crystal; space group; case; experiment; method; remark; result
Si4GeSn3; Cm; -2% uniaxial strain along [100]; -; DFT-r2SCAN; -; "lattice constant a 8.173 Å; lattice constant b 8.284 Å; lattice constant c 5.963 Å; density 4.451 g/cm³; mean distance to the nearest neighbour 2.473 Å; shortest distance from Si to its first shell of neighbours 2.398 Å"
CsCl-type TiRu; -; under 1.5 GPa pressure; TiRu (Pm-3m) at ambient pressure: volume = 14.47 Å³/atom (diffraction); PET-OMat-S (machine-learned potential); -; volume 14.5 Å³/atom
trigonal Mn1 O2 Zn1; No. 156; -0.8% [1-100] uniaxial strain; -; MACE-MPA-0 (machine-learned potential); not the ground state; volume 13.2 Å³/atom
orthorhombic Ge1 O4 Sn1; No. 30; ε_biax = -1.5% in the (001) plane; -; DFT-r2SCAN; -; "longest distance from O to its first shell of neighbours 2.072 Å; strain normal to the (001) plane 1.532 %"
monoclinic Ag3 Cu5 O4; No. 8; +0.8% [001] uniaxial strain; -; DFT-PBEsol; doubtful: the k-points may have missed a band edge, or a crossing of bands; electron effective mass 0.73 m_e
GaB3As4; Imm2; at 3 GPa; -; rev-vdW-DF2; -; density of states within about 0.2 eV of the Fermi level 0.121 states/eV per atom
orthorhombic Si1 Ti1; No. 65; ε_biax = +0.8% in the (010) plane; -; DFT-r2SCAN; -; "density of states within about 0.2 eV of the Fermi level 0.506 states/eV per atom; energy relative to the unstrained cell 1.328 meV/atom; mean in-plane stress, positive in tension 1.764 GPa"
tetragonal B2 Cr5 P1; No. 140; -; -; DFT-PBE; -; "lattice constant a 5.541 Å; lattice constant c 10.30 Å"
cubic Br6 Cu1 Pb1 Rb2; No. 225; -; -; DFT-r2SCAN; -; volume 32.9 Å³/atom
orthorhombic Ca2 O6 Sn1 Zr1; No. 38; -; -; RPBE; doubtful: it includes the strain energy of another functional's geometry; formation energy -2.51 eV/atom
Pb3MgSe4; R-3m; -; -; DFT-PBE; -; elastic Debye temperature 206.4 K
orthorhombic Ge1 O6 Si2; No. 21; -; -; GLLB-SC; -; electron effective mass 0.60 m_e